First-principles data

[DFT (PBE)] Be2ClInN2 (P-6m2), constrained to the Be2YN2Cl lattice: calculated band gap = 0.9 eV
[WC] L21 AlCo2Fe, +0.5% strain applied along the [001] axis: magnetic moment = 1.2 μB per atom; vs experimental value: unstrained AlCo2Fe (L2_1, Fm-3m): saturation moment per atom 1.32 μB (4 K)
[rigid-ion Morse (force field)] zirconium(IV) oxide (P4_2/nmc), biaxial ε_∥ = -2.4%, (001) plane (remark: doubtful; without LO-TO splitting): highest zone-center phonon = 788 cm⁻¹; vs experimental value: unstrained ZrO2 (tetragonal, P42/nmc): highest zone-centre phonon 648 cm⁻¹ (powder, Raman spectroscopy)
[revPBE] CHfMo (P3m1): formation energy = -0.5 eV per atom
[PBE+D3(BJ)] Ga2Al2NAs3 (Cm): volume = 20 Å³ per atom
[DFT (PBE)] zinc blende iron mononitride (F-43m), external pressure of 12 GPa (remark: doubtful): lattice constant a = 4.193 Å, density = 6.293 g/cm³, mean distance to the nearest neighbour = 1.816 Å, shortest distance from Fe to its first shell of neighbours = 1.816 Å, longest distance from Fe to its first shell of neighbours = 1.816 Å, change in volume = -3.966 %; vs experimental value: FeN (γ″, zincblende, F-43m) at ambient pressure: a = 4.33 Å
[SevenNet-l3i5 (machine-learned potential)] CoRu (Pm-3m) (remark: doubtful: the cell is unstable against strain in DFT): bulk modulus = 262 GPa
[PET-OMAD-S (machine-learned potential)] N8Si5Zr (I-4), -0.8% strain applied along the [100] axis: energy relative to the unstrained cell = 0.054 meV/atom, uniaxial stress, positive in tension = -0.324 GPa